Calculated properties

r2SCAN run on Sr3Ta4O12 (Im-3m) finished: density = 7.68 g/cm³, energy above competing phases = 26 meV/atom, cohesive energy = 6.98 eV/atom, states at Fermi level = 0.18 per eV per atom
r2SCAN+U run on alpha-Cu(IO₃)₂ finished: largest atomic moment = 0.74 μB, magnetisation = 0.00 T, lead of parallel spins over the best other order = -1 meV per magnetic atom
r2SCAN+rVV10 run on BiSb7Te12 (C2/m) finished: magnetic moment = 0.00 μB/atom
HSE06 run on tetragonal Na₂HgSiTe₄ (I4̄, tetragonal) finished: calculated band gap = 2.16 eV
r2SCAN run on cubic Nb-Cu-Al compound Nb₂CuAl₃ (P4₃32, cubic), (221)-oriented surface finished: surface energy = 2.32 J/m2
revTPSS run on MnB4 (P21/c) finished: volume = 7.1 Å³/atom [measured: MnB4 (C2/m): volume 7.33 Å³/atom (diffraction)]
Boltzmann equation in PET-MAD, on a structure that the potential relaxed and DFT didn't run on monoclinic Ba₂Sr₃Ge₂N₆ (C2/c, monoclinic), temperature: 300 finished: mean lattice thermal conductivity at 300 K by the Boltzmann equation in a learned potential = 1.53 W/(m K), lattice thermal conductivity in its best direction at 300 K by the Boltzmann equation in a learned potential = 1.67 W/(m K), lattice thermal conductivity in its worst direction at 300 K by the Boltzmann equation in a learned potential = 1.43 W/(m K), ratio of the best direction's lattice thermal conductivity to the worst's at 300 K by the Boltzmann equation in a learned potential = 1.17, mean lattice thermal conductivity with one isotope of each element at 300 K by the Boltzmann equation in a learned potential = 1.54 W/(m K), mean width of the phonons, as a share of their frequency, at 300 K by the Boltzmann equation in a learned potential = 2.50 %
HSE06 with spin-orbit coupling run on beta-AgVO3 (Cm) finished: band gap by HSE06 with spin-orbit coupling = 2.71 eV